Calculated properties

germanous oxide (GeO) in P4/nmm, #129 was studied in rev-vdW-DF2, where its computed E_g equals 1.07 eV. ordered Hf0.5Zr0.5O2 in Pc, #7 was studied in PBE0@PBE, where its computed E_g equals 6.68 eV. Te2As2S in C2/m was studied in HSE06@PBE, where its computed E_g equals 0.58 eV. Within HSE06@PBE, a sheet of Bi2SSeTe in R3m (1 layer) is found to have a computed E_g of 1.53 eV. Within optB86b-vdW, a two-dimensional crystal of BiSbTe3 in R3m, #160 (1-layer) is found to have a computed E_g of 0.82 eV. Within PBEsol, InGa2AlAsN3 in Cm, #8 is found to have a computed E_g of 0.00 eV. Within rev-vdW-DF2, the MnNiAl2 (110) surface in P4/mmm, #123 (slab thickness = 3.9 Å) is found to have a computed E_g of 0.00 eV. ordered InBr0.5I0.5 in Amm2, #38 was studied in r2SCAN, where its computed E_g equals 0.95 eV. Within HSE06, a (100) film of HfTiSi2 (about 7 Å thick (on the ordered crystal's own axes), with Nb for the outermost Ti) is found to have a computed E_g of 0.00 eV. Within HSE06, rock-salt NaCl in Fm-3m, #225 is found to have a computed E_g of 6.46 eV. When NaCl (Fm-3m) is measured, the band gap is 8.8 eV (single crystal, approximate, from Wannier-Mott exciton series limit). the ordered Cd0.5Mg0.5Te (11-20) surface in P3m1, #156 (slab thickness = 11.4 Å) was studied in HSE06@PBE, where its computed E_g equals 2.68 eV. Within PBE+D3(BJ), zinc-blende cadmium monosulfide is found to have a computed E_g of 1.02 eV. In the lab, it shows a band gap of 2.42 eV (sphalerite, 298 K). A (10-10) film of CdTe (about 12 Å thick, with S for the outermost Te) was studied in revTPSS, where its computed E_g equals 1.29 eV. Within PBEsol, the (100) surface of BaPtSi3 in I4mm (6.6 Å film) is found to have a computed E_g of 0.00 eV. As measured, bulk BaPtSi3 (I4mm) has a band gap of 0 eV (a metal, no gap). Within PBE0, tetragonal strontium hafnium oxide in I4/mcm, #140 is found to have a computed E_g of 6.34 eV. Experiment gives SrHfO3 (cubic perovskite, Pm-3m) a band gap of 6.1 eV. Within HSE06@PBE, 1T-hafnium(IV) selenide is found to have a computed E_g of 1.01 eV. Measurements on HfSe2 (P-3m1) find a band gap of 1.24 eV (300 K, transmittance and thermoreflectance).